crystal; symmetry; system; method; remark; result; observed
monoclinic SrAg₄BaO₄; C2, #5; -; r2SCAN+rVV10; doubtful: it includes the strain energy of another functional's geometry; heat of formation -1.27 eV atom⁻¹; -
monoclinic InGaAl₂P₄; Pm, #6; +1.5% axial strain in the [010] direction; GLLB-SC; -; hole effective mass (harmonic mean over directions) 0.421 m₀; -
tetragonal La₂ScAlO₆; P4/mmm, #123; P = 2.5 GPa; DFT (PBEsol); -; volume 11.7 Å³ per atom; -
Sc2InAlN4; R-3m; -1.2% biaxial strain in the (0001) plane; DFT (PBE); -; calculated bandgap energy 1.34 eV; -
GaP; P63/mmc; -; rVV10; -; "Hill shear modulus 17.87 GPa; Young's modulus (Voigt–Reuss–Hill average) 46.61 GPa; elastic stiffness c11 182.0 GPa; elastic stiffness c12 82.46 GPa; elastic stiffness c13 2.84 GPa"; GaP (F-43m): shear modulus = 55.3 GPa (isotropic average of measured elastic constants), Young's modulus = 142 GPa
cubic Hg₃PO₄Cl; P2₁3, #198; -; DFT (PBE); -; heat of formation -1.30 eV atom⁻¹; -
orthorhombic Nb₂O₅; Cmmm, #65; +2% axial strain in the [001] direction; DFT (PBEsol); -; "lattice parameter a 3.819 Å; b 13.03 Å; lattice parameter c 3.931 Å; crystal density 4.513 g cm⁻³; average nearest-neighbor distance 1.939 Å; shortest Nb–X distance (X in the first shell) 1.896 Å"; unstrained Nb2O5 (phase not stated): density = 4.47 g/cm³
trigonal WTaS₃Se; P3m1, #156; -; PBE+D3(BJ); -; heat of formation -0.93 eV atom⁻¹; -
monoclinic MgZn₃Te₄; Cm, #8; -; PBE+D3; -; hole effective mass (harmonic mean over directions) 0.256 m₀; -
La3TiAl2O9; P4/mmm; -; DFT (PBE); -; heat of formation -3.25 eV atom⁻¹; -
SnZnO2; P-4m2; -; MACE-MPA-0 (machine-learned potential); doubtful: it relaxed to a cell whose proportions differ from the given one's by over 8%; volume 15.5 Å³ per atom; -
orthorhombic HfGeW₂O₁₀; Pmm2, #25; -; DFT (r2SCAN); doubtful: it includes the strain energy of another functional's geometry; heat of formation -2.37 eV atom⁻¹; -
hexagonal CsYO₂; P6₃/mmc, #194; P = 3 GPa; SevenNet-l3i5 (machine-learned potential); -; volume 18.3 Å³ per atom; -
Cu; Fm-3m; -; DFT-LDA; -; volume 10.9 Å³ per atom; volume = 11.50 Å³/atom (diffraction)
monoclinic Ni₂PtPd; C2/m, #12; under biaxial strain of -3% in the (001) plane, other dimensions fixed; DFT (PBEsol); -; "density of states N(E) averaged over approximately EF ± 0.2 eV 1.427 states/eV per atom; average Fermi velocity 2.730 10⁵ m/s; DOS spin polarization near EF -61.50 %; max. atomic spin moment ms 0.739 μ_B; ΔE vs. the undeformed cell 41.90 meV atom⁻¹; average in-plane normal stress (+ tensile, − compressive) -18.72 GPa"; -
cubic PbZrO₃; -; -; DFT (r2SCAN); doubtful: it includes the strain energy of another functional's geometry; heat of formation -2.71 eV atom⁻¹; -
Cs2ClBr; P4/mmm; +3.6% biaxial strain in the (001) plane; DFT (PBEsol); -; "ΔE vs. the undeformed cell 9.496 meV atom⁻¹; average in-plane normal stress (+ tensile, − compressive) 1.246 GPa"; -
trigonal HgZnSe₂; P-3m1, #164; -; hybrid DFT (HSE06); -; calculated bandgap energy 1.25 eV; -
orthorhombic MgPb₂S₂Se; Imm2, #44; under biaxial strain of +1.5% in the (100) plane, other dimensions fixed; MACE-MPA-0 (machine-learned potential); -; "ΔE vs. the undeformed cell 4.098 meV atom⁻¹; average in-plane normal stress (+ tensile, − compressive) 1.669 GPa"; -
orthorhombic Pd₅NiGe₃; Amm2, #38; -; MACE-MPA-0 (machine-learned potential); -; lowest Γ-point phonon frequency excluding acoustic modes (imaginary reported as negative) 57.70 cm^-1; -
rhombohedral InGaO₃; R-3, #148; -; DFT (r2SCAN); -; volume 11.1 Å³ per atom; InGaO3 (P63/mmc): volume = 11.42 Å³/atom (diffraction)
orthorhombic CsPbBr₃; Pnma, #62; -; DFT-LDA; -; heat of formation -1.56 eV atom⁻¹; -
tetragonal TiSiO₄; I4₁md, #109; -0.75% equibiaxial strain in (100); GLLB-SC; -; hole effective mass (harmonic mean over directions) 2.021 m₀; -
rhombohedral Fe₂Co₃Pt₃; R-3m, #166; -; EAM (force field); without LO-TO splitting; ω_max(Γ) 278 cm^-1; -